Simulation summary

La4In2O (space group I4/mmm), neutral O vacancy, 35-atom cell by r2SCAN => mean density of states in a window of roughly ±0.4 eV centred on E_F 0.819 states/eV per atom
Zr4N3 (space group I4/mmm), (100) surface, 11.4 Å film by PBEsol => surface energy 1.7 J/m²
IrCo4Pt intermetallic (space group C2) by PBEsol+DMFT => largest paramagnetic-state d-shell local moment at long times 0.866 Bohr magnetons, maximum equal-time d-shell moment 1.663 Bohr magnetons, m*/m_band 2.024
IrAsTe (space group P213), neutral As vacancy, 48-atom cell, from the pure elements by r2SCAN+rVV10 (remark: doubtful: it includes the strain energy of another functional's geometry) => formation enthalpy 4.2 eV
Sc2Ge (space group P4/nmm), Bi substituting for Ge, 1 in 8 by r2SCAN => lattice constant a 4.097 Å, c-axis length 7.536 Å, average nearest-neighbor distance at the 9-coordinate dopant site 3.029 Å, relative variation of the volume per atom 2.231 %
PdSe6Br2 (space group P-1), neutral V_Se (site 3 of 3), 27 atoms per supercell, pure elements as reference by r2SCAN+D3(BJ) => formation enthalpy 0.8 eV
Co4Ni3 (space group P63/m) by PET-OMat-S (machine-learned potential) => heat of formation 0.0 eV atom⁻¹
Rh2CuAl8 intermetallic (space group C2/m), (010)-oriented surface, slab thickness = 6.8 Å by HSE06 (remark: doubtful: it includes the strain energy of another functional's geometry) => surface energy 1.2 J/m²
HgCu2GeS3Te (space group Cm) by PET-MAD-S 1.6 (machine-learned potential) => bulk elastic modulus 63 GPa
calcium cobalt antimonide (CaCo6Sb4) (space group P-6m2) by HSE06 => mean density of states in a window of roughly ±0.4 eV centred on E_F 0.233 states/eV per atom, degree of spin polarisation around E_F 21.39 %, maximum atom-resolved spin moment 1.775 Bohr magnetons
lanthanum chromium iron phosphide (LaCrFeP2) (space group I-4m2) by WC => mean density of states in a window of roughly ±0.4 eV centred on E_F 0.658 states/eV per atom, degree of spin polarisation around E_F -13.66 %, maximum atom-resolved spin moment 1.621 Bohr magnetons
Nb3Si5C8 (space group P3m1) by PET-MAD-S 1.6 (machine-learned potential) => heat of formation -0.1 eV atom⁻¹
TiVRhGa intermetallic (space group F-43m), (110)-oriented surface, slab thickness = 4.3 Å by PBEsol => net magnetization 0.7 μ_B/atom
InTaO4 (indium orthotantalate) (space group C2/m) by r2SCAN+D3(BJ) => volume per atom 14 Å³/atom; vs measured: InTaO4 (P2/c): volume = 11.98 Å³/atom (diffraction)
RhPt2Pd8 intermetallic (space group C2/m), (001)-oriented surface, slab thickness = 5.9 Å by SOGGA => workfunction 5.0 eV
ScCl (scandium(I) chloride) (space group R-3m), sheet, 1 monolayer by r2SCAN+D3(BJ) => mean density of states in a window of roughly ±0.2 eV centred on E_F 1.647 states/eV per atom
Ta5Rh intermetallic (space group P4/mmm) by PET-OMAD-S (machine-learned potential) => heat of formation -0.2 eV atom⁻¹
Zn2SiF8 (space group C2/m), O_F (2-fold site), 1 in every 24 substituted by HSE06 (remark: doubtful: it includes the strain energy of another functional's geometry) => substitutional energy 3.5 eV
SnGe6Si (space group Cm), B_Si, 1 in every 4 substituted by LDA => mean density of states in a window of roughly ±0.4 eV centred on E_F 0.114 states/eV per atom
AgNi5Se8 (space group I-4m2), neutral Ag-on-Ni antisite (6-fold site), 28-atom cell by r2SCAN => mean density of states in a window of roughly ±0.4 eV centred on E_F 0.640 states/eV per atom
indium aluminum selenide (InAlSe2) (space group C2/c), (001)-oriented surface, slab thickness = 17.2 Å by HSEsol => valence band maximum below the vacuum level 5.2 eV
strontium calcium silicide (SrCaSi) (space group F-43m) by MACE-MPA-0 (machine-learned potential) (remark: without LO-TO splitting) => highest Γ-point phonon frequency 203 1/cm
europium aluminum germanide (EuAl2Ge2) (space group P-3m1), (11-20)-oriented surface, slab thickness = 6.3 Å by r2SCAN => surface energy 1.0 J/m²
Sn2In2CuAgS8 (space group Imm2), neutral V_S (next to 1 Cu, 2 In and 1 Sn), 28 atoms per supercell, pure elements as reference by MACE-MPA-0 (machine-learned potential) => formation enthalpy 1.6 eV